DFT results

* Cu2TlInSe4 (I-4): DFT (PBEsol) (remark: doubtful: it includes the strain energy of another functional's geometry) formation energy per atom -0.30 eV/atom
* TiCoPtAl (Pmmm), -2.4% biaxial strain in (001), no Poisson relaxation: DFT (PBEsol) magnetic moment per atom 0.20 μB/atom
* In4P3As (Amm2): DFT (PBE) theoretical VBM–CBM gap 0.36 eV
* Y2ScAlN4 (Pmm2): DFT (PBE) directional harmonic mean hole mass ⟨1/mh*⟩⁻¹ 0.359 m₀
* NaPO3 (R3m): GW (G0W0@PBE) theoretical minimum direct energy gap 6.254 eV
* Mg2Si (Fm-3m): SevenNet-l3i5 (machine-learned potential) longitudinal sound velocity vl (polycrystalline) 6.771 km s⁻¹, transverse sound velocity vt of the polycrystalline aggregate 3.551 km s⁻¹, Debye temperature from elastic constants 425.6 K [measured: Debye temperature = 398 K]
* Li2Cd2NAs (R3m), at 10 GPa: DFT (PBE) V/N 15.1 Å³ per atom
* Sr2TiNbO6 (P4/mmm), (001)-plane biaxial strain: -3%: DFT (PBEsol) (remark: without LO-TO splitting) highest Γ-point phonon frequency 871 1/cm
* cubic GeTe: PBE0 theoretical minimum direct energy gap 0.840 eV
* cubic TiC, (111)-plane biaxial strain: +2%: MEAM (force field) E_strain 11.60 meV atom⁻¹, half-trace of the in-plane stress tensor (compression negative) 8.337 GPa
* Mg2Pd3O8 (P63mc), lattice parameters set to Mg2Ni3O8 values: PET-OMAD-S (machine-learned potential) (remark: without LO-TO splitting) highest Γ-point phonon frequency 790 1/cm
* fluorite-type PtSn2: MACE-MPA-0 (machine-learned potential) Voigt–Reuss–Hill shear modulus 23.66 GPa, Hill-averaged Young's modulus 64.86 GPa, C11 132.1 GPa, C12 59.40 GPa, C44 17.63 GPa
* DyMn16Ir12 (R3m): DFT (PBE) formation energy per atom -0.02 eV/atom
* B2NP (Cm), under uniaxial strain of -2.4% in the [001] direction: PBE+D3(BJ) distance from N to its farthest first-shell neighbor 1.528 angstrom, mean transverse normal strain 0.548 %
* AlB2N2P (Imm2), (001)-plane biaxial strain: -1.2%: SevenNet-l3i5 (machine-learned potential) V/N 13.4 Å³ per atom
* SnCdO2 (P4mm), pressure: 6 GPa: PBE+D3(BJ) (remark: doubtful: the gap is so narrow that the bands may be inverted) directional harmonic mean hole mass ⟨1/mh*⟩⁻¹ 0.426 m₀
* InNbS4 (P-6m2), +3% uniaxial strain along [11-20]: optB88-vdW V/N 21.5 Å³ per atom
* Ba2ZrSnO6 (P4/mmm): SCAN (remark: doubtful: it includes the strain energy of another functional's geometry) formation energy per atom -3.08 eV/atom
* Pb2SnTiO6 (P4mm), +2% biaxial strain in (001), no Poisson relaxation: DFT (PBEsol) E_strain 10.62 meV atom⁻¹, half-trace of the in-plane stress tensor (compression negative) 6.104 GPa
* rock-salt MgSe, under uniaxial strain of +1.5% in the [110] direction: DFT (PBEsol) E_strain 1.433 meV atom⁻¹, uniaxial stress (tension positive) 1.493 GPa
* In3AlSb4 (Pm), under uniaxial strain of -1% in the [100] direction: DFT (PBEsol) theoretical VBM–CBM gap 0.00 eV
* Ni (Im-3m): DFT (PBE) V/N 11.0 Å³ per atom [measured: Ni (Fm-3m): volume = 10.94 Å³/atom (293 K, diffraction)]
* PdAu (R-3m), (0001)-plane biaxial strain: +0.5%: DFT (PBEsol) mean Fermi velocity ⟨vF⟩ 4.933 10⁵ m/s, E_strain 0.697 meV atom⁻¹, half-trace of the in-plane stress tensor (compression negative) 1.246 GPa
* WMoS2Se2, atomically thin sheet, biaxial strain ε∥ = +0.8%: Stillinger-Weber (force field) (remark: without LO-TO splitting) highest Γ-point phonon frequency 486 1/cm
* GeSi2O6 (C2), (001)-plane biaxial strain: +2%: PET-MAD-S 1.6 (machine-learned potential) V/N 13.4 Å³ per atom
* Mg2CdZn2S5 (Imm2): MACE-MPA-0 (machine-learned potential) K0 60 GPa
* tetragonal BaTiO3 (P4mm), under uniaxial strain of +0.5% in the [100] direction: MACE-MPA-0 (machine-learned potential) V/N 13.4 Å³ per atom [measured: unstrained BaTiO3 (P4mm): volume = 12.86 Å³/atom (diffraction)]
* Ag3Zn (Pm-3m): PET-OMat-S (machine-learned potential) V/N 17.0 Å³ per atom
* SnPb4SSe4 (I4mm): B3LYP theoretical VBM–CBM gap 0.90 eV
* La2Ni2Ga3Al (Amm2), +1.5% biaxial strain in the (010) plane: MACE-MPA-0 (machine-learned potential) E_strain 4.323 meV atom⁻¹, half-trace of the in-plane stress tensor (compression negative) 2.226 GPa
* Hf2TiN3 (I4/mmm): DFT (PBEsol) formation energy per atom -1.94 eV/atom
* SbBN2 (Cmm2), lattice parameters set to AlBN2 values: rev-vdW-DF2 mean distance to the closest neighbouring atom 1.503 angstrom, ⟨dNN⟩ (Sb site, 3-fold coordination) 1.908 angstrom